formula, symmetry, case, theory, remark, result, measured
UNi₄Al, "F4̄3m, #216", -, r²SCAN, -, lattice constant a 6.816 Å, "a = 6.81 Å (UNi5 type (AuBe5 type), cubic, X-ray diffraction)"
Nb₃Mo₃CN₅, "P3m1, #156", -, r²SCAN, -, lattice constant a 2.949 Å; lattice constant c 16.55 Å, -
Ti₂Ni, -, "slab cut parallel to the (101) plane, thickness ≈ 14 Å, indexed as {310} in the underlying cubic cell", PBEsol, -, lattice constant a 2.973 Å; lattice constant b 10.03 Å; mean distance to the nearest neighbour 2.535 Å; height between the outermost atoms 13.09 Å, -
Pt₇Ag₅, "Cm, #8", -, r²SCAN, -, lattice constant a 9.327 Å; lattice constant b 8.357 Å; lattice constant c 14.94 Å, -
ScSbO₄, "P2₁/c, #14", -, r²SCAN, -, lattice constant a 5.715 Å; lattice constant b 4.734 Å; lattice constant c 5.659 Å; density 5.379 g/cm³; mean distance to the nearest neighbour 1.991 Å; β of the conventional cell 111.5 °, -
SrNi2ZnF8, Cmmm, "S substituting for F (next to 2 Ni and 1 Zn), 1 in 32", HSE06, -, lattice constant a 6.844 Å; lattice constant b 7.188 Å; lattice constant c 6.592 Å; mean distance from the doped site to its 3 nearest neighbours 2.335 Å; change in volume per atom 2.123 %, -
4H-ZnS, "P6₃mc, #186", "Br atom occupying a S lattice site (site 1 of 2), substituted fraction x = 1/16", r²SCAN, -, lattice constant a 3.846 Å; lattice constant c 12.58 Å; change in volume per atom 2.929 %, -
CuMoO4-III, P-1, "As substituting for O (next to 1 Mo), 1 in 16", r²SCAN, not the ground state, lattice constant a 4.827 Å; lattice constant b 5.164 Å; lattice constant c 5.955 Å; mean distance from the doped site to its nearest neighbour 1.763 Å; change in volume per atom 9.453 %, -
TaWV₂S₈, "P6̄m2, #187", "P atom occupying a S lattice site (site 4 of 4), substituted fraction x = 1/24", rVV10, -, lattice constant a 3.264 Å; lattice constant c 24.27 Å; mean distance from the doped site to its 3 nearest neighbours 2.451 Å; change in volume per atom -0.139 %, -
TiRuRhZn, -, "(110) film, about 8 Å thick", PBEsol, -, lattice constant a 4.257 Å; lattice constant b 6.020 Å; mean distance to the nearest neighbour 2.511 Å; height between the outermost atoms 6.762 Å, -
CuAuAgIn₂, "P3m1, #156", -, r²SCAN, -, lattice constant a 4.493 Å; lattice constant c 5.592 Å; density 10.16 g/cm³; mean distance to the nearest neighbour 2.719 Å; mean distance from Cu to its 11 nearest neighbours 2.834 Å, -
Sr₃SiO₅, "P4/ncc, #130", "Se atom occupying an O lattice site (5-fold site), substituted fraction x = 1/20", HSE06, -, lattice constant a 7.251 Å; lattice constant c 10.78 Å; mean distance from the doped site to its 5 nearest neighbours 2.858 Å; change in volume per atom 6.615 %, -
KBr3, P-1, -, PBEsol, -, lattice constant a 6.489 Å; lattice constant b 6.686 Å; lattice constant c 8.109 Å; density 3.116 g/cm³; mean distance to the nearest neighbour 2.736 Å; shortest distance between two atoms 2.558 Å, -
Ti₄Cr₂C₃N₃, "P3m1, #156", -, PBEsol, -, lattice constant a 2.993 Å; lattice constant c 14.31 Å, -
ordered Sn₀.₂₅Ge₀.₇₅Te, "Pm, #6", -, r2SCAN+rVV10, -, lattice constant a 7.357 Å; lattice constant b 4.242 Å; lattice constant c 7.759 Å, -
LaRu₄B₄, "P4₂/n, #86", -, r²SCAN, -, lattice constant a 7.562 Å; lattice constant c 3.990 Å, "a = 7.541, c = 4.012 Å (single crystal, single-crystal diffraction)"